{"formula": "scheelite-type PbWO4", "sg": "I41/a", "experiment": "optical gap 4.2 eV (room-temperature reflectance maximum)", "xc": "LDA", "theoretical band gap [eV]": 2.99}
{"formula": "Cd2HgSeTe2", "sg": "I-4m2", "xc": "Stillinger-Weber (force field)", "remark": "without LO-TO splitting", "highest zone-center phonon [cm-1]": 239}